C2Ge5Si5 (P3m1); r2SCAN; atomic volume 18.0 Å³ per atom
Mg2O6SiTi (R3), ε_biax = -1.6% in the (10-10) plane; r2SCAN; energy relative to the unstrained structure 6.043 meV atom⁻¹; mean in-plane stress σ_∥ (positive = tensile) -6.119 GPa
Mo2W (P-3m1), ε_biax = +3.6% in the (0001) plane; EAM (force field) (remark: without LO-TO splitting); ω_max(Γ) 229 cm^-1
Fe (I4/mmm); r2SCAN+rVV10; DOS within ~0.4 eV of E_F 1.137 states/eV per atom; maximum spin magnetic moment on a single atom 2.316 μB [measured: Fe (γ, Fm-3m): ordered moment = 0.7 μB (for Fe, neutron diffraction)]
Ta2O5 (tantalum pentoxide) (Pmmn), ε_biax = -2.25% in the (100) plane; PET-OMAD-S (machine-learned potential); atomic volume 13.4 Å³ per atom [measured: unstrained Ta2O5 (Pmmm): volume = 12.73 Å³/atom (diffraction)]
PtS2 (platinum disulfide), two-dimensional crystal; WC; valence band maximum below the vacuum level 6.48 eV
La2O6PbTi (R-3); PBE; calculated minimum direct band gap 2.230 eV
SnCdO2 (Cm); rev-vdW-DF2; theoretical density 6.994 g/cm^3; average nearest-neighbor distance 2.246 angstrom; lattice parameter along the a axis 4.743 angstrom; b lattice parameter 4.639 angstrom; c-axis lattice parameter 11.38 angstrom; conventional unit cell angle β 93.25 degrees
Ca2AgAuP2 (P-6m2); LDA; atomic volume 19.5 Å³ per atom
layered perovskite KLaO4Ti, ε_biax = -0.8% in the (001) plane; LDA; calculated bandgap 2.37 eV [measured: unstrained KLaO4Ti (P4/nmm): band gap = 4.09 eV (powder)]
SeTa4Te, two-dimensional crystal, uniaxial strain of +0.75% in the sheet plane, transverse to the shortest primitive vector; PBE; average nearest-neighbor distance 2.821 angstrom; vertical height h between the lowest and highest atoms 7.534 angstrom; distance from selenium to the closest atom in its first coordination shell 2.717 angstrom; longest Se bond length in the first coordination shell 2.845 angstrom; in-plane lateral strain -0.270 %
Al2GaInO6 (R3), (0001)-plane biaxial strain: +2%, cell clamped out of plane; PBE; energy relative to the unstrained structure 11.82 meV atom⁻¹; mean in-plane stress σ_∥ (positive = tensile) 9.496 GPa